Computed values

r2SCAN predicts that AuSb₃O₆ (No. 10) (15 GPa) has a cell volume per atom of 13.0 Å3/atom. PBEsol gives TaRu₈ (No. 139) a cell volume per atom of 13.8 Å3/atom. MVS predicts that La₂Rh₂PdSn₃ (No. 38) (+2% (001) biaxial strain) has an average DOS within approximately ±0.2 eV of the Fermi level of 0.687 states/eV per atom. HSE06 gives Mg₂Cd₂ZnSe₅ (No. 160) a calculated electronic band gap of 1.03 eV. PET-OMat-S (machine-learned potential) predicts that Sc₅IrIn₄ (No. 123) has a cell volume per atom of 21.4 Å3/atom. r²SCAN+D3(BJ) gives TaW₃S₅Se₃ (No. 8) a formation enthalpy of -0.91 eV/atom. r²SCAN+SOC predicts that Hf₆CN₂ (No. 162) (-1% (101̄0) biaxial strain) has a cell volume per atom of 15.5 Å3/atom. PBEsol predicts that Ca₂MgSbBi (No. 36) has a unit-cell edge length a of 4.690 Å, a cell length b of 17.49 Å, a unit-cell parameter c of 7.186 Å, a mass per unit volume of 4.905 g/cm^3 and a mean NN distance of 2.998 Å. HSE06 gives Si (No. 12) (+2.4% (010) biaxial strain) a cell volume per atom of 21.7 Å3/atom. In the lab, unstrained Si (Fd-3m) shows a volume of 20.02 Å³/atom (298 K, diffraction). HSE06 predicts that Ni₇Pt₂ (No. 189) (remark: doubtful: the cell isn't fully relaxed) has a formation enthalpy of -0.10 eV/atom. r2SCAN predicts that Ni₂AuAgPb₄ (No. 10) has a bulk modulus K of 76 GPa. HSE06 predicts that CdGeCl₆ (No. 148) (using the CdSnCl₆ cell parameters) has a mean NN distance of 2.369 Å and a mean bond length between the Ge site and its 6 nearest neighbours of 2.320 Å. LDA gives BaSc₂FeO₆ (No. 148) (remark: doubtful: it includes the strain energy of another functional's geometry) a formation enthalpy of -2.98 eV/atom. r²SCAN+SOC gives Nb₂GaC (No. 166) an average DOS within approximately ±0.2 eV of the Fermi level of 0.429 states/eV per atom and an avg. Fermi velocity v_F of 5.003 10⁵ m/s. r²SCAN+rVV10 predicts that GaSbSe₂Te (No. 156) has a cell volume per atom of 26.1 Å3/atom. HLE17 predicts that RhZn₂Ga (No. 11) has a calculated electronic band gap of 0.00 eV. SevenNet-0+D3(BJ) (machine-learned potential) gives C₂₆H₁₀N₄Se₄ (No. 2) a bulk modulus K of 11 GPa. PBEsol predicts that In₃Ga₂N₂Sb₃ (No. 5) has a cell volume per atom of 23.1 Å3/atom. HSE06 predicts that Cs2LiLaI6 (Fm-3m) has a calculated electronic band gap of 4.14 eV. PBEsol predicts that InAl₃PBi₃ (No. 25) has an average DOS within approximately ±0.2 eV of the Fermi level of 0.065 states/eV per atom. HSE06 predicts that wurtzite-stannite Cu₂HgGeS₄ (No. 31) (4 GPa) has a calculated electronic band gap of 1.45 eV. In the lab, Cu2HgGeS4 (high-temperature orthorhombic, Pmn21) at ambient pressure shows a band gap of 1.6 eV. HSE06 gives RuAgF₆ (No. 163) (5 GPa) a magnetic moment of 0.38 Bohr magnetons per atom. HSE06 gives Ta₃RhCo₄Ir₄ (No. 10) a calculated electronic band gap of 0.00 eV. r2SCAN predicts that TiMoFe2As4 (Pm) has an average DOS within approximately ±0.2 eV of the Fermi level of 0.414 states/eV per atom, a spin polarization near the Fermi level of -3.44 % and a maximum local spin moment of 2.814 Bohr magnetons.